DFT results

When CoRu2 [P-3m1] (on the lattice of CoAl2) is calculated with DFT (PBEsol), the bare c-axis plasma frequency ωp,c is 6.348 eV, the mean ρ0 × λ over crystal directions is 4.119 10⁻¹⁶ Ω m², the basal-plane resistivity scaling figure of merit (ρ0λ) is 3.566 10⁻¹⁶ Ω m² and the ρ0λ along c is 5.970 10⁻¹⁶ Ω m².

We ran DFT (PBE) on RhCo [R-3m] (+1.5% biaxial strain in the (0001) plane) and found that its calculated band gap Eg is 0.00 eV.

We ran PBE+D3(BJ) on SnMgO2 [P4mm] and found that its mean atomic volume is 17.2 Å³ per atom.

When Co2Pt2PbGe [P-6m2] is calculated with DFT (PBE), the average DOS within approximately ±0.2 eV of the Fermi level is 0.762 states/eV per atom, the spin polarisation near the Fermi level is -44.85 % and the maximum site-projected spin moment is 1.485 Bohr magnetons.

We ran DFT (r2SCAN) on chromium monoselenide [P63mc] and found that its magnetic moment per atom is 2.00 μB per atom.

We ran DFT (PBEsol) on tetra-auricupride (AuCu) ((001) in-plane biaxial strain of +0.5%) and found that its mean atomic volume is 14.5 Å³ per atom. Measurements on unstrained AuCu (P4/mmm) find a volume of 14.39 Å³/atom (diffraction).

We ran DFT-LDA on AlInP2 [P3m1] (remark: doubtful: it includes the strain energy of another functional's geometry) and found that its heat of formation is -0.20 eV per atom.

When SnGeO4 [Cmmm] (uniaxial [100] strain of +4.5%, laterally clamped) is calculated with DFT-LDA (remark: without LO-TO splitting), the highest Γ-point phonon frequency is 763 cm⁻¹.

We ran DFT (PBE) on SnGeN2 [R-3m] and found that its elastic constant C44 is -31.73 GPa.

We ran SCAN on HfCoIrSi2 [Cmme] and found that its magnetic moment per atom is 0.09 μB per atom.

When BC2N [P2221] (-2.4% biaxial strain in the (010) plane, other dimensions held) is calculated with rev-vdW-DF2 (remark: doubtful: it includes the strain energy of another functional's geometry), the energy relative to the unstrained structure is 32.65 meV atom⁻¹.

When CdHg3Se4 [P-43m] ((001) in-plane biaxial strain of -1.5%) is calculated with DFT-LDA (remark: without LO-TO splitting), the highest Γ-point phonon frequency is 192 cm⁻¹.

We ran optB86b-vdW on B3 aluminum monophosphide and found that its Hill shear modulus is 46.96 GPa, its VRH Young's modulus is 119.0 GPa, its elastic constant C11 is 127.4 GPa, its elastic constant C12 is 64.18 GPa and its elastic constant C44 is 61.23 GPa.

When In4S3Se3 [R32] ((10-10) in-plane biaxial strain of -3.6%) is calculated with r²SCANh (remark: doubtful: the step to a band edge, which was taken from another method's bands, may not hold here), the calculated lowest direct band-gap energy E_dir is 0.754 eV.

When AuGa3 [Amm2] is calculated with DFT (r2SCAN) (remark: doubtful: it includes the strain energy of another functional's geometry), the heat of formation is 0.00 eV per atom.

When InAlSb2 [P-4m2] is calculated with DFT (PBE), the lowest zone-centre optic mode frequency (negative when imaginary) is 52.62 cm⁻¹.

When K [Im-3m] is calculated with DFT (PBEsol), the mass density is 0.925 g/cm^3, the mean nearest-neighbour (NN) spacing is 4.501 angstrom, the lattice parameter a is 5.198 angstrom and the K-site bond length averaged over the 8 nearest neighbours is 4.501 angstrom. In experiments on it, the density is 0.86 g/cm³ (cubic, 293 K) and a = 5.32 Å (bcc, 293 K).

We ran DFT (r2SCAN) on MgZnO2 [P-6m2] and found that its heat of formation is -2.29 eV per atom.

When YFO [R-3c] is calculated with DFT (PBEsol), the mass density is 6.149 g/cm^3, the mean nearest-neighbour (NN) spacing is 1.985 angstrom, the lattice parameter a is 5.378 angstrom, the c-axis length is 12.47 angstrom and the Fe-site bond length averaged over the 6 nearest neighbours is 1.925 angstrom. In experiments on YFeO3 (perovskite, Pnma), the density is 5.667 g/cm³ (from unit-cell volume).

We ran MS2 on a two-dimensional crystal of ZrSSe and found that its calculated lowest direct band-gap energy E_dir is 0.971 eV.

When La2PdSi6 [Amm2] is calculated with DFT (PBEsol), the mass density is 5.138 g/cm^3, the mean nearest-neighbour (NN) spacing is 2.527 angstrom, the lattice parameter a is 4.066 angstrom, the b-axis lattice constant is 3.958 angstrom, the c-axis length is 22.20 angstrom and the Pd-site bond length averaged over the 5 nearest neighbours is 2.426 angstrom.

When Zn2Al3 [C2/m] ((100) in-plane biaxial strain of -1%) is calculated with DFT (PBE), the average DOS within approximately ±0.2 eV of the Fermi level is 0.354 states/eV per atom.

When SnMgTe2 [P-6m2] is calculated with rev-vdW-DF2, the mean atomic volume is 39.7 Å³ per atom.

We ran DFT (PBEsol) on FeB-type YNi (+1.6% biaxial strain in (001), no Poisson relaxation) and found that its average DOS within approximately ±0.2 eV of the Fermi level is 0.762 states/eV per atom, its energy relative to the unstrained structure is 5.479 meV atom⁻¹ and its average in-plane stress (σxx + σyy)/2 (tensile > 0) is 2.851 GPa.

We ran DFT (r2SCAN) on diplatinum silicide [Pnma] and found that its average DOS within approximately ±0.4 eV of the Fermi level is 0.138 states/eV per atom.

When zinc-blende gallium monoarsenide ((001) in-plane biaxial strain of +1%) is calculated with DFT-LDA, the mean atomic volume is 22.4 Å³ per atom. Measurements on unstrained GaAs (F-43m) find a volume of 22.59 Å³/atom (diffraction).

We ran DFT (PBE) on Sn2SSe [R-3m] ((10-10) in-plane biaxial strain of -1%) and found that its energy relative to the unstrained structure is 1.443 meV atom⁻¹ and its average in-plane stress (σxx + σyy)/2 (tensile > 0) is -0.875 GPa.

When GeSc2Te4 [I-4m2] is calculated with PET-OMat-S (machine-learned potential), the mean atomic volume is 29.5 Å³ per atom.

When W2Mo2S7Se [P3m1] (+2% biaxial strain in (0001), no Poisson relaxation) is calculated with PBE+D3(BJ), the energy relative to the unstrained structure is 11.72 meV atom⁻¹ and the average in-plane stress (σxx + σyy)/2 (tensile > 0) is 5.320 GPa.

When ZrTe2 [P-3m1] is calculated with DFT (PBEsol) (remark: doubtful: it includes the strain energy of another functional's geometry), the heat of formation is -0.89 eV per atom. Experiment gives ZrTe2 (P-3m1) a formation enthalpy of -294.1 kJ/mol (powder, 298.15 K, fluorine combustion calorimetry).

We ran r²SCAN+rVV10 on Ga3Zn [Pm-3m] and found that its calculated band gap Eg is 0.00 eV.

When InGa2Al2As5 [Cm] (uniaxial [010] strain of +2%, laterally clamped) is calculated with PET-OMAD-S (machine-learned potential), the energy relative to the unstrained structure is 3.180 meV atom⁻¹ and the σ (uniaxial, tension positive) is 2.131 GPa.